1. orthorhombic KO2Sb [No. 57]: r2SCAN+rVV10 heat of formation -1.67 eV atom⁻¹
2. tetragonal BiIn3Pb [No. 107]: r2SCAN heat of formation 0.16 eV atom⁻¹
3. KZn2(BO3)Br2 [R32]: r2SCAN heat of formation -1.93 eV atom⁻¹
4. cubic Ba4Te3 [No. 220]: r2SCAN+rVV10 heat of formation -1.73 eV atom⁻¹
5. tetragonal BaCl4 [No. 141]: r2SCAN+rVV10 heat of formation -1.68 eV atom⁻¹
6. triclinic Cl7Na3Sn2 [No. 1]: r2SCAN+rVV10 heat of formation -1.64 eV atom⁻¹
7. orthorhombic AsMg2N3 [No. 36]: HSE06 heat of formation -0.54 eV atom⁻¹
8. K3Pt2H8 [P4/mmm]: r2SCAN+rVV10 heat of formation -0.28 eV atom⁻¹
9. trigonal BHN [No. 156]: r2SCAN+D4 heat of formation -0.88 eV atom⁻¹
10. Ti2MoC3 [P63/mmc]: r2SCAN heat of formation -0.76 eV atom⁻¹
11. LiYC [P4/nmm]: HSE06 heat of formation -0.02 eV atom⁻¹
12. cubic perovskite barium metasilicate: HSE06 heat of formation -2.56 eV atom⁻¹ [expt.: BaSiO3 (P212121): formation enthalpy = -1628 kJ/mol (298 K, calorimetry)]